Computed values

According to HSE03, tetragonal LaAgSi (I4₁md) (same cell size and shape as LaZnSi) has a computed band gap of 0.0 eV.

At the DFT-r2SCAN level, SnPb2O4 (P1) shows a computed band gap of 2.3 eV.

At the DFT-PBEsol level, rhombohedral RbLi₂AsBr₆ (R3̄) shows a computed band gap of 3.1 eV.

According to DFT-PBEsol, LaOH (R-3m) has a computed band gap of 2.9 eV.

At the evGW0@r2SCAN level, triclinic ordered BeAs₀.₅P₃.₅ (P1) (remark: doubtful: the step to a band edge, which was taken from another method's bands, may not hold here) shows a computed band gap of 0.5 eV.

At the LAK level, half-Heusler MgPtSb (-0.5% (110) biaxial strain) shows a computed band gap of 0.0 eV.

At the DFT-PBEsol level, Al2B4As5P (Cm) (remark: doubtful: it relaxed to a cell whose proportions differ from the given one's by over 8%) shows a computed band gap of 0.0 eV.

According to rSCAN, rhombohedral LaAlCO (R3̄m) has a computed band gap of 0.6 eV.

At the r2SCAN+D3(BJ) level, Cs2Na3LiSbAs (Pm) shows a computed band gap of 0.9 eV.

At the DFT-r2SCAN level, In6P4SbAs (Cm) (+3% biaxial strain in the (010) plane, other dimensions held) shows a computed band gap of 0.0 eV.

In experiments on NiMn (L1_0, P4/mmm), the band gap is 0 eV (a metal, no gap). According to DFT-HSE06, rhombohedral NiMn (R3̄m) has a computed band gap of 0.0 eV.

As measured, BaOsO3 (Pm-3m) at ambient pressure has a band gap of 0 eV (a metal, no gap). According to r2SCAN+SOC, 3C-BaOsO₃ (under 4 GPa pressure) has a computed band gap of 0.0 eV.